At the GLLB-SC level, Hf3ZrO8 (Pmm2, no. 25) (+2.25% biaxial strain in the (100) plane) shows a calculated smallest direct gap of 7.517 eV.
According to PBE+U, Ni3AsF12 (Im-3m, no. 229) has a formation energy of -2.19 eV/atom.
According to PBE, GeSi2 (C2/m, no. 12) has a calculated band gap of 0.57 eV.
At the PBE level, CdCu2O3 (P3m1, no. 156) shows a density of states within about 0.2 eV of the Fermi level of 0.854 states/eV per atom, a spin polarisation near the Fermi level of -26.62 % and a largest spin moment on one atom of 0.391 μB.
At the GFN1-xTB (tight binding) level, a sheet of NbWS4 (-2% uniaxial strain in its plane, at right angles to a shortest lattice vector) shows a density of states within about 0.2 eV of the Fermi level of 0.746 states/eV per atom, an energy relative to the unstrained cell of 2.454 meV/atom and a uniaxial stress, positive in tension of -1.502 N/m.
According to r2SCAN, Hf3SnO8 (Pm-3m, no. 221) has a formation energy of -3.27 eV/atom.
According to revPBE, MgCoO2 (Pmc21) (-2.25% biaxial strain in the (001) plane) has a largest spin moment on one atom of 2.250 μB.
At the PBE level, Al2PBi (R-3m) (+2.4% biaxial strain in the (0001) plane) shows a density of states at the Fermi level of 0.415 states/eV per atom and a mean Fermi velocity of 9.303 10⁵ m/s.
At the PET-MAD-S 1.6 (machine-learned potential) level, Mg2LaTe3F (P-6m2, no. 187) (+1.6% biaxial strain in the (0001) plane) shows a volume of 26.1 Å³/atom.
At the PBE+rVV10L level, MoTeSe (R3m, no. 160) (+2% biaxial strain in the (0001) plane) shows a calculated band gap of 0.48 eV.
At the LDA level, GaSe (Fm-3m, no. 225) shows a density of states within about 0.2 eV of the Fermi level of 0.400 states/eV per atom and a mean Fermi velocity of 10.19 10⁵ m/s.
According to PBEsol, monoclinic ZrO2 has a calculated band gap of 3.57 eV. In the lab, ZrO2 (P21/c) shows a band gap of 5.5 eV.
At the rev-vdW-DF2 level, InScN2 (P3m1, no. 156) (+2% uniaxial strain along [1-100], other dimensions held) (remark: doubtful) shows a hole mass (harmonic mean over directions) of 0.530 m_e.
At the PET-OMat-S (machine-learned potential) level, Al4PAs3 (P-43m, no. 215) (-1% uniaxial strain along [001]) shows an energy relative to the unstrained cell of 0.479 meV/atom and a uniaxial stress, positive in tension of -0.695 GPa.
According to WC, MnCoB2 (Pmn21, no. 31) has a net magnetic moment of 0.49 μB/atom. When Co0.5Mn0.5B (alloy, Pnma) is measured, the saturation moment per atom is 0.4245 μB (VSM).
At the PBEsol level, a sheet of ZrSn2STe4Se shows a calculated band gap of 0.00 eV.
At the SevenNet-l3i5 (machine-learned potential) level, ScRh3C (Pm-3m, no. 221) (remark: without LO-TO splitting) shows a highest zone-center phonon frequency of 339 cm-1.
According to r2SCAN, GeSi3O8 (P2/m) (on the lattice of SnSi3O8) has a bulk modulus of 202 GPa.
At the LDA level, Ge3Si5 (P3m1) (+1.12% shear strain between [1-100] and [0001]) shows a calculated band gap of 0.29 eV.
At the B3LYP level, Sc2Ge2S5 (P-3m1, no. 164) shows a calculated smallest direct gap of 2.001 eV.
At the GFN1-xTB (tight binding) level, Ge9Si (I-4m2, no. 119) (-2.4% biaxial strain in the (001) plane) shows a volume of 23.5 Å³/atom.
At the PBE level, Fe3Co2Ni (Cmmm, no. 65) (+2% biaxial strain in the (001) plane) shows a longest distance from Ni to its first shell of neighbours of 2.917 Å and a strain normal to the (001) plane of -3.469 %.
According to Stillinger-Weber (force field), Cd3Zn3STe5 (Cm, no. 8) has a lowest optical phonon at the zone centre (negative if imaginary) of 48.91 cm⁻¹.
At the optB88-vdW level, HfZrVTe6 (P3m1) shows a density of states within about 0.2 eV of the Fermi level of 0.490 states/eV per atom, a spin polarisation near the Fermi level of 44.50 % and a largest spin moment on one atom of 1.591 μB.
According to r2SCAN+rVV10, Cs2AgTiF6 (Fm-3m, no. 225) (remark: doubtful: it includes the strain energy of another functional's geometry) has a formation energy of -2.99 eV/atom.
At the PBE level, ZnFeNiO4 (Imma, no. 74) (+1% biaxial strain in the (100) plane) shows a volume of 10.2 Å³/atom.
At the LDA level, Ba2TiSi2O8 (P4bm, no. 100) (-0.75% biaxial strain in the (100) plane) shows a lattice constant c of 5.071 Å, a density of 4.637 g/cm³, a mean distance to the nearest neighbour of 1.777 Å, a shortest distance from Si to its first shell of neighbours of 1.587 Å, a longest distance from Si to its first shell of neighbours of 1.654 Å and a strain normal to the (100) plane of 0.604 %. Experiment gives unstrained Ba2TiSi2O8 (P4bm) a = 8.518, c = 5.211 Å (diffraction). Experiment gives unstrained Ba2TiSi2O8 (fresnoite, P4bm) a density of 4.43 g/cm³.
According to PBE+U, Ba4TiMn3O12 (Cmmm) has a lattice constant a of 8.006 Å, a lattice constant b of 15.83 Å and a lattice constant c of 4.041 Å.
At the optB88-vdW level, Pd2InAl3 (Fmm2, no. 42) shows a density of states within about 0.2 eV of the Fermi level of 0.407 states/eV per atom.
At the PBE level, MoTa2VO8 (Cm, no. 8) (+1% biaxial strain in the (001) plane) shows a longest distance from Mo to its first shell of neighbours of 1.792 Å and a strain normal to the (001) plane of -1.201 %.
At the PBEsol level, TaNbN (P4/nmm, no. 129) (+1% biaxial strain in the (110) plane) shows a lattice constant a of 3.127 Å, a lattice constant c of 7.990 Å, a density of 12.24 g/cm³, a mean distance to the nearest neighbour of 2.215 Å, a shortest distance from Nb to its first shell of neighbours of 2.223 Å and a longest distance from Nb to its first shell of neighbours of 2.223 Å.
According to PBE, Hf4Ti4Si5 (Cmmm, no. 65) has a longest distance from Hf to its first shell of neighbours of 3.223 Å.